{"compound": "Ni3Pd", "space_group": "R-3m, #166", "method": "SOGGA", "total magnetic moment per atom [μB per atom]": 0.55, "expt.": "Ni0.75Pd0.25 (alloy, Fm-3m): saturation moment per atom = 0.59 μB"}
{"compound": "chalcopyrite AlCuS2", "space_group": "I-42d, #122", "system": "Bi_S, sublattice concentration 1/16", "method": "DFT (LDA)", "remark": "doubtful", "total spin magnetic moment of the cell [Bohr magnetons]": 0.000, "largest atomic spin magnetic moment [Bohr magnetons]": 0.000}
{"compound": "PdPt3LaB", "space_group": "P-31m, #162", "method": "DFT-PBEsol", "density of electronic states g(E) within roughly 0.4 eV on either side of the Fermi level [states/eV per atom]": 0.340}
{"compound": "W2B3(100) slab", "space_group": "Imm2, #44", "system": "9.1 Å thick layer", "method": "N12", "vacuum work function [eV]": 4.84}
{"compound": "BeNaP", "space_group": "P-6m2, #187", "system": "In_Be, sublattice concentration 1/12", "method": "DFT-r2SCAN", "a-axis lattice constant [Å]": 3.714, "c lattice constant [Å]": 4.481, "average distance from the dopant site to its 3 nearest neighbors [Å]": 2.424, "relative change in volume per atom [%]": 3.326}
{"compound": "AuCoFe2N", "space_group": "P4/mmm, #123", "method": "DFT-PBEsol", "mass density [g cm⁻³]": 11.49, "average nearest-neighbor distance ⟨dNN⟩ [Å]": 2.059, "average distance between Co and its 2 nearest neighbours [Å]": 1.898, "average distance between Fe and its 2 nearest neighbours [Å]": 1.906}
{"compound": "Ca2AsH(001) slab", "space_group": "P4/nmm, #129", "system": "8.1 Å thick layer", "method": "DFT-r2SCAN", "surface formation energy [J m-2]": 0.61}
{"compound": "Al2InP3(010) slab", "space_group": "Cc, #9", "system": "5.9 Å thick layer", "method": "DFT-HSE06", "average nearest-neighbor distance ⟨dNN⟩ [Å]": 2.363, "height difference between the highest and lowest nuclei in the film [Å]": 4.240, "closest atom–atom distance [Å]": 2.306}
{"compound": "CoNb3C4", "space_group": "Pm-3m, #221", "method": "DFT-r2SCAN", "incompressibility [GPa]": 293}
{"compound": "NbWMoSe6", "space_group": "Cm", "system": "sheet, 1 layer", "method": "rVV10", "cleavage energy [J m-2]": 0.51}
{"compound": "Ti3Nb2Hf2C7", "space_group": "R-3m, #166", "system": "B_C (next to 3 Hf and 3 Nb), 14.3% B-doped", "method": "DFT-r2SCAN", "density of electronic states g(E) within roughly 0.4 eV on either side of the Fermi level [states/eV per atom]": 0.216}
{"compound": "Ru12Sc2P7", "space_group": "P-6, #174", "system": "Cl_P (7-fold site), sublattice concentration 1/14", "method": "SevenNet-l3i5 (machine-learned potential)", "energy of substitution [eV]": 3.12}
{"compound": "Ge2PN3", "space_group": "P21, #4", "method": "WC", "remark": "doubtful: it includes the strain energy of another functional's geometry", "ΔE_mix vs. Pa-3 GeN2 and Pa-3 GeP2 [meV atom⁻¹]": 182.9}
{"compound": "Cd3ZnSTe3", "space_group": "Amm2", "system": "neutral Zn vacancy, 32-atom cell, from the pure elements", "method": "PET-MAD-S 1.6+D3(BJ) (machine-learned potential)", "E_f [eV]": 1.62}
{"compound": "BaMnFeP2", "space_group": "I-4m2", "system": "(100) surface, 3.8 Å film", "method": "DFT-HSE06", "density of electronic states g(E) within roughly 0.2 eV on either side of the Fermi level [states/eV per atom]": 0.147, "spin polarisation of the electronic states near the Fermi level [%]": 99.99, "largest atomic spin magnetic moment [Bohr magnetons]": 3.999}
{"compound": "AlCsSe2(001) slab", "space_group": "C2/c, #15", "system": "5.5 Å thick layer", "method": "WC", "calculated direct gap Eg,dir [eV]": 2.581}
{"compound": "ScWN3", "space_group": "P21/m", "system": "(001) surface, 15.0 Å film", "method": "DFT-HSE06", "E_vac − E_VBM [eV]": 6.05}
{"compound": "CuPd3SrB", "space_group": "P6/mmm, #191", "method": "r²SCAN+rVV10", "density of electronic states g(E) within roughly 0.4 eV on either side of the Fermi level [states/eV per atom]": 0.280}
{"compound": "Cu2AuLa", "space_group": "R3m, #160", "method": "DFT-r2SCAN", "formation energy from the elements [eV/atom]": -0.37}
{"compound": "α-MoB2", "space_group": "P6/mmm, #191", "system": "Se_B, sublattice concentration 1/16", "method": "DFT (LDA)", "energy of substitution [eV]": 5.86}
{"compound": "GaPtCoSc", "space_group": "F-43m, #216", "method": "DFT-PBEsol", "lowest zone-centre optic mode frequency (negative when imaginary) [cm-1]": 145.8}
{"compound": "PtAuBi2", "space_group": "R-3m", "system": "(11-20) surface, 8.0 Å film", "method": "r²SCAN+rVV10", "density of electronic states g(E) within roughly 0.2 eV on either side of the Fermi level [states/eV per atom]": 0.501}
{"compound": "TiNiP", "space_group": "Pnma", "system": "(001) surface, 10.3 Å film", "method": "DFT-HSE06", "density of electronic states g(E) within roughly 0.2 eV on either side of the Fermi level [states/eV per atom]": 0.512}
{"compound": "Ga8Si3GeO4", "space_group": "C2, #5", "method": "DFT-PBEsol", "density of electronic states g(E) within roughly 0.4 eV on either side of the Fermi level [states/eV per atom]": 0.111, "ΔE_mix vs. I-42d Ga2SiO and I-42d Ga2GeO [meV atom⁻¹]": 0.293}
{"compound": "YZn2Ga2", "space_group": "P4/nmm", "system": "neutral Ga vacancy (4-fold site), 30-atom cell", "method": "DFT-r2SCAN", "mean radial displacement of the defect's first coordination shell (positive outward) [Å]": -0.254, "displacement d_max of the most displaced host atom [Å]": 0.254}
{"compound": "Ga2Ir", "space_group": "P-62m, #189", "method": "BEEF-vdW", "density of electronic states g(E) within roughly 0.4 eV on either side of the Fermi level [states/eV per atom]": 0.323}
{"compound": "Ca2HFBrCl", "space_group": "I212121, #24", "method": "rVV10", "remark": "doubtful", "directionally averaged hole effective mass (harmonic mean) [m0]": 1.541}
{"compound": "InGa3N4", "space_group": "I-42m", "method": "DFT-r2SCAN", "calculated widest gap in the density of states around EF [eV]": 1.375, "calculated energy gap between occupied and unoccupied states [eV]": 1.375, "expt.": "In0.25Ga0.75N (alloy, wurtzite, P63mc): band gap = 2.71 eV (film, spectroscopic ellipsometry)"}
{"compound": "CuRhTi", "space_group": "I4mm, #107", "system": "neutral v_Ti, pure-element reservoirs, 27-atom supercell", "method": "DFT-PBEsol", "E_f [eV]": 3.60}
{"compound": "AlIrNbLi(110) slab", "space_group": "F-43m, #216", "system": "6.5 Å thick layer", "method": "DFT-HSE06", "remark": "doubtful", "vacuum work function [eV]": 3.73}
{"compound": "MgCdSSe", "space_group": "P4/mmm", "system": "(110) surface, 16.3 Å film", "method": "DFT-PBEsol", "surface formation energy [J m-2]": 0.29}
{"compound": "Hf3Ir3Co3Al2In", "space_group": "Imm2", "method": "PBEsol+DMFT", "largest long-lived d-shell local moment in the paramagnetic state [Bohr magnetons]": 0.749, "largest equal-time local magnetic moment of any d shell [Bohr magnetons]": 1.527, "quasiparticle mass enhancement factor m*/mb": 2.360}